DFT results

Crystal & Space group & Case & observed & Theory & Remark & Result \\
\hline
ordered Ga$_{0.25}$Al$_{0.75}$N & P3m1 & temperature: 300, grain: 20 & - & Boltzmann equation in PET-MAD, on a structure that the potential relaxed and DFT didn't & - & κ$_{l}$,avg (grain size 20 nm, 300 K, MLIP-BTE) 20.13 W/(m·K) \\
Nb$_{2}$TaNa$_{3}$O$_{6}$ & P$\bar{6}$m2 & - & - & r²SCAN & - & bulk modulus 166 GPa \\
Pd$_{2}$Nb$_{7}$Li$_{3}$ & P4/mmm & spin-orbit: if heavy & - & r²SCAN with the coupling to phonons & - & Sommerfeld coefficient γ (r2SCAN, SOC-corrected where applicable) 41.32 mJ/(mol K²) \\
TiBa$_{2}$PoO$_{6}$ & R3 & - & - & HSE06 & - & volume 14.9 Å³/atom \\
As$_{4}$S$_{3}$ & R3 & - & As4S3 (Pnma): volume = 26.28 Å³/atom (diffraction) & r²SCAN+rVV10 & - & volume 28.7 Å³/atom \\
VFeO$_{4}$ & P$\bar{1}$ & - & VFeO4 (Cmcm): volume = 11.86 Å³/atom (diffraction) & r²SCAN+U & - & volume 10.0 Å³/atom \\
Sn$_{2}$Ir & Fm$\bar{3}$m & - & volume = 21.22 Å³/atom (diffraction) & r²SCAN+rVV10 & - & volume 21.3 Å³/atom \\
Nd2Mn2O7 & Fd-3m & - & - & r²SCAN+U & 4f levels left out & calculated VBM–CBM gap 1.31 eV \\
Si$_{14}$CP$_{12}$H$_{4}$ & Cm & - & - & TASK & - & calculated VBM–CBM gap 1.59 eV \\
hexagonal ReB$_{2}$(10$\bar{1}$0) slab & - & - & - & r²SCAN & - & work function φ 4.74 eV \\
Lu4C3 & I-43d & carriers: electrons & - & HSE06 & - & m$_{e}$* (HSE06, lightest direction) 0.30 m_0; maximum eigenvalue of the electron effective mass tensor at the HSE06 level 0.30 m_0; assured m*$_{DOS}$,e (HSE06) 0.69 m_0; n-type Fermi surface complexity factor N$_{v}$*K* from HSE06 3.5; assured Fermi surface complexity factor for electrons from HSE06 3.5; HSE06 minimum direct CB1–CB2 splitting near the CBM 0.00 eV \\
Na$_{2}$S$_{3}$ & C2/c & - & - & r²SCAN+rVV10 & - & rigidity modulus 7.6 GPa; Young's modulus E 20.1 GPa \\